Computed values

According to CHGNet 0.3.0 (machine-learned potential), hexagonal GaP has an average volume per atom of 20.8 Å^3/atom. Experimentally, GaP (F-43m) has a volume of 20.24 Å³/atom (diffraction).

According to DFT (PBE), V2CrCo6Ni3 intermetallic (space group No. 166) has an average volume per atom of 10.9 Å^3/atom.

According to MACE-MPA-0 (machine-learned potential), 1T-PtSe2 (space group P-3m1) (remark: doubtful: it includes the strain energy of another functional's geometry) has an E_f of -0.35 eV per atom.

At the DFT-LDA level, S4 Se2 Ti2 V1 (space group No. 156) ((0001) plane strained biaxially by -3%) shows a density of states N(E) averaged over approximately EF ± 0.2 eV of 0.514 states/eV per atom and a maximum site-projected spin moment of 0.001 μB.